Calculated properties

According to PBE, HgZnSe2 [R3m] (+1.6% biaxial strain in the (11-20) plane) has a calculated bandgap energy of 0.0 eV.

At the GFN1-xTB (tight binding) level, a sheet of WSe2 (+1% biaxial strain in its plane) shows a harmonic mean of the directional hole effective masses of 0.795 m₀, a strain energy E_s of 2.360 meV/atom and a mean in-plane 2D stress (positive = tensile) of 1.186 N/m.

According to PET-MAD-S 1.6 (machine-learned potential), ordered Hf0.5Zr0.5SiO4 [I-4m2] (uniaxial strain ∥ [100]: +1.2%) has a volume of 11 Å³ per atom.

At the PBE level, Fe2Co3Ag3 [P4mm] (-1.2% uniaxial strain along [100]) shows a volume of 14 Å³ per atom.

At the rev-vdW-DF2 level, La4Se3S [Pm-3m] shows a volume of 28 Å³ per atom.

At the PBE level, In2AlN3 [P-3m1] (at 4 GPa) shows a lowest zone-centre optic mode frequency (negative when imaginary) of 113.4 cm^-1.

At the SevenNet-l3i5 (machine-learned potential) level, w-aluminum nitride ((0001)-plane biaxial strain: -2.4%) (remark: without LO-TO splitting) shows a maximum zone-center phonon frequency (no LO-TO splitting) of 750 cm^-1. Experiment gives AlN (F-43m) a highest zone-centre phonon of 646 cm⁻¹ (film, infrared spectroscopic ellipsometry).

According to r2SCAN, rock-salt gallium nitride (uniaxial strain ∥ [111]: -0.8%) has a harmonic mean of the directional hole effective masses of 0.638 m₀, a strain energy E_s of 0.936 meV/atom and a tension-positive uniaxial stress of -4.092 GPa. As measured, unstrained GaN (P63mc) has a hole mass of 0.6 m_e (density-of-states).